Simulation summary

Formula, Symmetry, System, Functional, Remark, Result, measured
PbZnSe2, P3m1, -, DFT (LDA), doubtful: it includes the strain energy of another functional's geometry, formation energy per atom -0.36 eV per atom, -
rhombohedral Al4C3, R-3m, (11-20)-plane biaxial strain: +2.4%, SevenNet-l3i5 (machine-learned potential), -, mean atomic volume 12.1 Å³ per atom, unstrained Al4C3 (R-3m): volume = 11.42 Å³/atom (diffraction)
PdTe2, Pa-3, -, optB88-vdW, -, formation energy per atom -0.27 eV per atom, "PdTe2 (P-3m1): formation enthalpy = -75.75 kJ/mol (298.15 K, solution calorimetry)"
alpha-cristobalite-like CO2, -, -, DFT (LDA), -, calculated band gap Eg 6.56 eV, -
Sc2O3, R-3c, at a pressure of 2 GPa, DFT-PBEsol, -, mean atomic volume 11.5 Å³ per atom, Sc2O3 (Ia-3) at ambient pressure: volume = 11.80 Å³/atom (diffraction)
SnGe4Te5, Cm, +2.4% biaxial strain in the (001) plane, DFT-PBE, -, mean atomic volume 29.5 Å³ per atom, -
Heusler LiPd2Ge, -, -, DFT-PBEsol, -, formation energy per atom -0.61 eV per atom, -
WMo3S4Se4, Pm, (001)-plane biaxial strain: -2%, GFN1-xTB (tight binding), doubtful: it relaxed to a cell whose proportions differ from the given one's by over 8%, directionally averaged hole effective mass (harmonic mean) 1.261 m_0; strain energy per atom 8.642 meV atom⁻¹; average of the two in-plane principal stresses (tension taken as positive) -3.847 GPa, -